## orthorhombic ordered Sn₀.₅Ge₀.₅Se (Cmc2₁, #36)
rev-vdW-DF2 results
average volume per atom: 25.7 Å³ per atom

## monoclinic Ga₂TiO₅ (C2/c, #15), uniaxial strain ε = -0.8% along [010]
DFT (PBE) results
lattice constant a: 10.15 Å
unit cell dimension b: 4.989 Å
unit-cell edge length c: 7.076 Å
mass per unit volume: 5.281 g/cm^3
nearest-neighbor distance averaged over all atoms: 1.928 Å
shortest bond length from O to its first coordination sphere: 1.881 Å

## GaB5As6 (Pmm2)
MACE-MPA-0 (machine-learned potential) results
average volume per atom: 15.1 Å³ per atom

## cubic DyRh₃C (Pm3̄m, #221)
DFT (PBEsol) results
net spin moment: 0.99 Bohr magnetons per atom

## hexagonal ScTlS₂ (P6₃/mmc, #194), -1.2% (101̄0) biaxial strain
DFT (PBE) results
lowest optical phonon frequency at Γ (imaginary shown as negative): 33.42 cm^-1
orientationally averaged electronic relative permittivity εr,∞: 8.750
static refractive index n(0) averaged over directions: 2.958

## orthorhombic ordered InP₀.₂₅As₀.₅Sb₀.₂₅ (Amm2, #38), [001]–[100] shear strain: +2.25%
DFT (PBEsol) results
ΔE vs. the undeformed cell: 1.474 meV/atom
τ: 0.727 GPa

## tetragonal ordered Sc₀.₇₅Al₀.₂₅N (P4/mmm, #123)
DFT (r2SCAN) results
C33: 418.8 GPa
C44: 190.8 GPa
polycrystalline Poisson's ratio ν (Hill average): 0.189
polycrystalline P-wave velocity: 10.30 km/s
S-wave velocity of the polycrystalline material: 6.379 km/s
θD from the mean sound velocity: 947.7 K

## tetragonal PbSnSeTe (P4/mmm, #123)
SCAN results
average volume per atom: 30.8 Å³ per atom

## cubic Cs₂PtI₆ (Fm3̄m, #225), +1.6% (111) biaxial strain
r2SCAN+rVV10 results
CBM effective mass: 0.37 m_0

## GeZrBi₂Br₂, atomically thin sheet
DFT (PBE) results
enthalpy of formation: -0.37 eV/atom

## AgFeC2O6 (R-3)
PET-OMat-S (machine-learned potential) results
remark: not the ground state
lowest optical phonon frequency at Γ (imaginary shown as negative): 94.20 cm^-1

## cubic AuTl₃ (Pm3̄n, #223)
DFT (PBE) results
average volume per atom: 28.1 Å³ per atom

## hexagonal TaN (P6₃mc, #186)
DFT (PBE) results
enthalpy of formation: -0.77 eV/atom
measured: TaN (phase not stated): formation enthalpy -58.2 kcal/mol (298 K)

## tetragonal GeS₂ (I4̄2d, #122)
GW (G0W0@PBE) results
calculated band gap: 3.52 eV
measured: GeS2 (amorphous): optical gap 3.2 eV (298 K, approximate)

## orthorhombic ordered WGe₀.₅Si₁.₅ (Amm2, #38), uniaxial strain ε = -1% along [100]
DFT (PBE) results
calculated band gap: 0.00 eV

## trigonal ordered ZnSe₀.₅Te₀.₅ (P3m1, #156)
SevenNet-l3i5 (machine-learned potential) results
average volume per atom: 26.7 Å³ per atom

## orthorhombic Ga₄NP₂As (Amm2, #38), at 8 gigapascals
GFN1-xTB (tight binding) results
average volume per atom: 18.6 Å³ per atom

## trigonal ordered Zr₀.₅Ti₀.₅N (P3̄m1, #164)
PW91 results
remark: doubtful: it includes the strain energy of another functional's geometry
enthalpy of formation: -1.67 eV/atom

## O3-NaScO₂, +2.4% strain along [0001], no Poisson relaxation
DFT (PBE) results
ΔE vs. the undeformed cell: 3.253 meV/atom
uniaxial stress σ (positive in tension): 3.873 GPa

## orthorhombic YInGaN₃ (Imm2, #44)
PET-OMAD-S (machine-learned potential) results
average volume per atom: 12.2 Å³ per atom

## cubic Sr₂ZrFeO₆ (Fm3̄m, #225), uniaxial strain ε = +1.6% along [110]
DFT (PBE) results
net spin moment: 0.20 Bohr magnetons per atom

## hexagonal Ag2O (P-3m1), +1% uniaxial strain along [11-20]
DFT (PBEsol) results
average volume per atom: 13.9 Å³ per atom
measured: unstrained Ag2O (Pn-3m): volume 17.50 Å³/atom (diffraction)

## cubic NaBr (Pm3̄m, #221)
DFT-LDA results
directionally averaged hole effective mass (harmonic mean): 0.871 m_0

## trigonal AlAgCu₂ (P3̄m1, #164)
DFT-LDA results
remark: doubtful
electronic DOS in a window of about ±0.2 eV centered on the Fermi energy: 0.268 states/eV per atom

## rhombohedral ordered Hg₀.₅Zn₀.₅S₀.₅Se₀.₅ (R3m, #160), -1% (0001) biaxial strain
DFT (PBEsol) results
lattice constant a: 4.006 Å
unit-cell edge length c: 81.05 Å
mass per unit volume: 6.668 g/cm^3
nearest-neighbor distance averaged over all atoms: 2.425 Å
shortest bond length from Zn to its first coordination sphere: 2.301 Å
maximum first-shell Zn–neighbour separation r_max: 2.449 Å

## orthorhombic NiCu₂Al (Cmmm, #65), -3% (010) biaxial strain
DFT (PBE) results
maximum first-shell Al–neighbour separation r_max: 2.635 Å
perpendicular strain ε⊥ along the (010) normal: 4.496 %

## orthorhombic HfTiNbN₃ (Imm2, #44), [010]–[100] shear strain: +3%
DFT (PBEsol) results
calculated band gap: 0.00 eV

## monoclinic ordered Sn₀.₂₅Ge₀.₂₅Si₀.₅O₂ (P2/m, #10), uniaxial strain ε = +1% along [010]
rigid-ion Morse (force field) results
ΔE vs. the undeformed cell: 0.946 meV/atom
uniaxial stress σ (positive in tension): 3.188 GPa

## HfTiO4 (P-4m2), at 12 GPa
hybrid DFT (HSE06) results
calculated Eg^dir: 4.087 eV

## cubic CsPbBr3 (Pm-3m), +3% shear strain between [110] and [001]
HSE06@PBE results
calculated band gap: 1.94 eV

## monoclinic PtPdCo₂Ge₄ (Pm, #6)
PET-OMat-S (machine-learned potential) results
enthalpy of formation: -0.31 eV/atom

## trigonal LuGaO₃ (P3m1, #156), -1.2% (0001) biaxial strain
DFT (PBEsol) results
mass per unit volume: 8.160 g/cm^3
shortest bond length from Ga to its first coordination sphere: 1.839 Å
maximum first-shell Ga–neighbour separation r_max: 1.920 Å
perpendicular strain ε⊥ along the (0001) normal: 2.255 %
measured: unstrained LuGaO3 (phase not stated): density 8.8 g/cm³